Calculations on a 2D slab of Zn3SiGe2S9 with DFT-LDA yield a mean density of states in a window of roughly ±0.4 eV centred on EF of 0.234 states/eV per atom.
With DFT (r2SCAN), we obtain for the neutral In self-interstitial in In2AlN3 [Cmc2_1] (24-atom supercell, referenced to the pure elements) (remark: doubtful: it includes the strain energy of another functional's geometry) an energy of formation of 8.8 eV.
Calculations on FeMoAs2 [Pmn2_1] with PET-OMat-S (machine-learned potential) yield a mean atomic volume of 16 Å³/atom.
With DFT (PBE), we obtain for a neutral Ta vacancy in TaNbAsP [Imm2] (cell size N_atoms = 36) a mean density of states in a window of roughly ±0.4 eV centred on EF of 0.414 states/eV per atom.
Calculations on the (11-20) surface of TaMoCN [P3m1] (4.4 Å film) with r2SCAN+SOC yield a mean density of states in a window of roughly ±0.2 eV centred on EF of 0.368 states/eV per atom.
Calculations on a (001)-oriented film of hafnium oxide (HfO2) (approximately 10 Å thick) with DFT (PBE) yield an ionization energy of 7.4 eV.
With DFT (PBEsol), we obtain for chalcopyrite silver gallium telluride a bulk modulus B0 of 49 GPa. Measurements on it find a bulk modulus of 35.7 GPa (chalcopyrite).
Calculations on the (100) facet of ZrTiGe2Si2 [C2] (thickness t = 4.4 Å) with DFT (PBEsol) yield a WF of 4.2 eV.
With DFT (PBE), we obtain for a Ni-on-Cu substitution (12-fold site) in cuprostibite (dicopper antimonide) (biaxial ε∥ = -1.5% on (001), doping level 1/16) a mean density of states in a window of roughly ±0.4 eV centred on EF of 0.326 states/eV per atom.
With DFT (PBE), we obtain for a sheet of NbSe2 [P63/mmc] (1 layer) a mean density of states in a window of roughly ±0.2 eV centred on EF of 0.886 states/eV per atom.
With PBE+D3(BJ), we obtain for the (11-20) facet of ordered In0.5Ga0.5N [P3m1] (thickness t = 6.7 Å) (remark: doubtful: it includes the strain energy of another functional's geometry) an E_surf of 1.6 J/m^2.
Calculations on Si3Ge [Imm2] with HSE06@PBE yield a calculated bandgap energy of 0.8 eV.
Calculations on the (0001) surface of hcp Ru [P63/mmc] (10.6 Å film) with r2SCAN+SOC (remark: doubtful: it includes the strain energy of another functional's geometry) yield an E_surf of 2.8 J/m^2.
With DFT (r2SCAN), we obtain for barium (Ba) [Im-3m] a mean density of states in a window of roughly ±0.4 eV centred on EF of 1.305 states/eV per atom.
With MACE-MPA-0 (machine-learned potential), we obtain for GeSiN2O [Cm] a mean atomic volume of 13 Å³/atom.
Calculations on NiAl2 [P-3m1] with MEAM (force field) yield a mean atomic volume of 14 Å³/atom.
With DFT-LDA, we obtain for chalcopyrite cadmium tin arsenide an E_form of -0.1 eV per atom. As measured, CdSnAs2 (I-42d) has a formation enthalpy of -60.7 kJ/mol.
With rSCAN, we obtain for Ba2H3NO6 [P-62m] a mean atomic volume of 13 Å³/atom. Experiment gives it a volume of 13.09 Å³/atom (150 K, diffraction).
With DFT (PBEsol), we obtain for neutral interstitial C in stannite-type CFTSe (cell size N_atoms = 32) (remark: doubtful) a total spin magnetic moment of the cell of 1.691 Bohr magnetons.
With DFT (PBE), we obtain for PbSnSTe [Pmmn] a mean atomic volume of 30 Å³/atom.
With MS2, we obtain for a neutral Mg vacancy in Au3Mg2 [P-3m1] (30-atom cell) a mean density of states in a window of roughly ±0.4 eV centred on EF of 0.312 states/eV per atom.
With PBE0@PBE, we obtain for BiSbSe2Te [C2/m] a calculated minimum direct energy gap of 1.113 eV. Measurements on BiSbSe2Te (alloy, R-3m) find a band gap of 0.26 eV (5 K, onset of infrared transmittance).
Calculations on a Nb-on-Ge substitution (site 1 of 2) in ordered Ge1.5Si1.5N4 [C2] (substitution level 1/6) with DFT (r2SCAN) yield a total spin magnetic moment of the cell of 0.999 Bohr magnetons and a largest single-site spin moment (m_max) of 0.703 Bohr magnetons.
With DFT (PBEsol), we obtain for a neutral O vacancy (4-fold site) in monoclinic lithium metaborate (cell size N_atoms = 32) a mean outward relaxation of the nearest neighbours around the defect of -0.122 angstrom and a max. displacement of host atoms of 0.126 angstrom.